We ran MGGAC on trigonal SrFe2O6 in P-31m (remark: doubtful) and found that its electron effective mass is 2.39 electron masses.
When the (100) surface of Al2PAs in Pca21 (10.2 Å film) is calculated with sX-LDA, the calculated band gap is 1.68 eV.
We ran r²SCAN on the (100) surface of Cu4Al in I4/m (8.6 Å film) and found that its mean distance to the nearest neighbour is 2.481 Å, its distance between the film's outermost nuclei is 7.677 Å and its shortest distance between two atoms is 2.412 Å.
We ran bond-order (force field) on orthorhombic Cd6Te5Se in I222 (remark: doubtful: it relaxed to a cell whose proportions differ from the given one's by over 8%) and found that its bulk modulus is 44 GPa.
We ran HSE06 on a (100) surface slab of BaPt2Zn4 (film thickness ~8 Å, plane indexed on the ordered lattice, Cd replacing the outermost Zn atoms) and found that its density of states within about 0.2 eV of the Fermi level is 0.302 states/eV per atom.
We ran r²SCAN on Na at the Zr position in rhombohedral Zr2V3Cr in R-3m (1-in-8 replacement) and found that its lattice constant a is 5.303 Å, its lattice constant c is 12.08 Å, its mean distance from the doped site to its 16 nearest neighbours is 3.167 Å and its change in volume per atom is 1.506 %.
We ran LDA on neutral W on the Ti site in cubic TiNbWAl in F-43m (32-atom host supercell, chemical potentials taken from the elemental phases) (remark: doubtful: it includes the strain energy of another functional's geometry) and found that its formation energy is 1.35 eV.
We ran r²SCAN on orthorhombic W9SnPt17 in Imm2 and found that its lattice constant a is 8.328 Å, its lattice constant b is 11.98 Å and its lattice constant c is 8.320 Å.
When the (0001) surface of NbNi3 in P63/mmc (4.3 Å film) is calculated with PBEsol, the calculated band gap is 0.00 eV.
We ran MACE-MPA-0 (machine-learned potential) on rhombohedral RbAlSbH in R3m and found that its bulk modulus is 27 GPa.
We ran r²SCAN on CaPuO4 in R-3m and found that its largest spin moment on one atom is 2.603 μB.
We ran r2SCAN+rVV10+SOC on cubic IrCuAl2 in Fm-3m and found that its density of states within about 0.4 eV of the Fermi level is 0.357 states/eV per atom.
Measurements on Cu2HgGeS4 (I-42m) find a = 5.49 Å. We ran r²SCAN on stannite Cu2HgGeS4 and found that its lattice constant a is 5.512 Å and its lattice constant c is 10.49 Å.
When tetragonal Ga2S2Te in I4_1md is calculated with DD-RSH-CAM, the calculated widest gap near the Fermi level is 3.558 eV and the calculated gap between filled and empty levels is 3.558 eV.
We ran r²SCAN on the (1 1 0) tetragonal RhCo4Ga5 surface in P4/mmm (t_film = 4.1 Å) and found that its magnetic moment is 0.61 μB per atom.
We ran MACE-MPA-0+D3(BJ) (machine-learned potential) on triclinic Sr2CaGa2P4 in P1 and found that its bulk modulus is 58 GPa.
When the (1 1 0) tetragonal Zr4Mn surface in I4/m (t_film = 11.0 Å) is calculated with PBEsol, the density of states within about 0.2 eV of the Fermi level is 1.108 states/eV per atom.
We ran MACE-MPA-0 (machine-learned potential) on monoclinic AuRhGeSeS3 in C2/m and found that its formation energy is -0.27 eV per atom.
When monoclinic BaCaCuO3 in C2/m is calculated with PBEsol, the calculated band gap is 0.00 eV.
We ran rMS-RPBEl on the (11-20) rhombohedral KBiSSe surface in R3m (t_film = 6.2 Å) and found that its ionization energy is 4.37 eV.
We ran r²SCAN on a neutral vacancy on the O sublattice (site 1 of 3) in β-dinickel diphosphate (33-atom host supercell, chemical potentials taken from the elemental phases) (remark: not the ground state) and found that its formation energy is 3.67 eV.
When I at the Se position in monoclinic Sc4BiTe2Se in P2/m (1-in-4 replacement) is calculated with HSE06, the density of states within about 0.4 eV of the Fermi level is 0.373 states/eV per atom.
We ran BEEF-vdW on a sheet of VOF2 in Imm2 (1 layer) and found that its ionization energy is 7.16 eV.
When a 2D sheet of hexagonal germanium(II) iodide in P6_3mc (4L) is calculated with r2SCAN+rVV10, the ionization energy is 5.93 eV.
When Mn at the Nb position in tetragonal NbW3 in P4_2/mmc (1-in-8 replacement) is calculated with HSE06, the substitution energy is 2.24 eV.
When the (100) surface of ScPt2Zn in I-4m2 (5.7 Å film) is calculated with r²SCAN, the density of states within about 0.2 eV of the Fermi level is 0.651 states/eV per atom.
When NiAg2Cu4 in I4mm is calculated with r²SCAN, the density of states within about 0.4 eV of the Fermi level is 0.432 states/eV per atom.
We ran mBEEF on In4Sb2Te9 in C2/m (remark: doubtful: it includes the strain energy of another functional's geometry) and found that its energy of mixing from Sb2Te3 and In2Te3 in the P-3m1 structure is -21.91 meV/atom.
In experiments on La2Sb (I4/mmm), the volume is 32.32 Å³/atom (diffraction). When orthorhombic La2Sb in Pnma is calculated with PBEsol (remark: doubtful: it relaxed to a cell whose proportions differ from the given one's by over 8%), the volume is 30.3 Å³ per atom.
When monoclinic Ba2SrCaTe4 in P2/m is calculated with MN15, the calculated widest gap near the Fermi level is 3.312 eV and the calculated gap between filled and empty levels is 3.312 eV.
In experiments on IrSn2 (Fm-3m), the volume is 21.22 Å³/atom (diffraction). When cubic IrSn2 in Fm-3m is calculated with r²SCAN, the volume is 21.5 Å³ per atom.
We ran PET-OMAD-S (machine-learned potential) on In substituting for Sn in Pd2CuSn in P4/mmm (1 in 8) and found that its substitution energy is -0.13 eV.